Simulation summary

crystal; symmetry; system; functional; remark; result; measured
TaAlO4; P-6m2; -; MACE-MPA-0 (machine-learned potential); doubtful: it includes the strain energy of another functional's geometry; E_form -2.2 eV per atom; -
Li3CuO3; P42/mnm; -; PBE; -; E_form -1.5 eV per atom; -
NaCl-type CsBr; -; -; PBEsol; -; B0 13 GPa; CsBr (phase not stated): bulk modulus = 15.8 GPa (298 K, adiabatic, from single-crystal elastic constants, ultrasonic)
SnCSi2O8; C2; -; PBE; -; minimum optical phonon frequency ω_min at the Γ point (imaginary modes negative) 102.5 cm^-1; -
GePb5C5Sn; Cm; (001) biaxial strain, ε = +3%; PBEsol; -; volume per atom 21 Å³/atom; -
galena (PbS); Fm-3m; -; PW91; -; volume per atom 27 Å³/atom; volume = 26.06 Å³/atom (250 K, diffraction)
NaLaTi2O6; Fm-3m; -; PBE; without LO-TO splitting; top zone-centre optical mode 838 cm^-1; -
MgLiBO3; C2/c; -; PBEsol; doubtful; hole effective mass (harmonic mean over directions) 2.085 m_0; -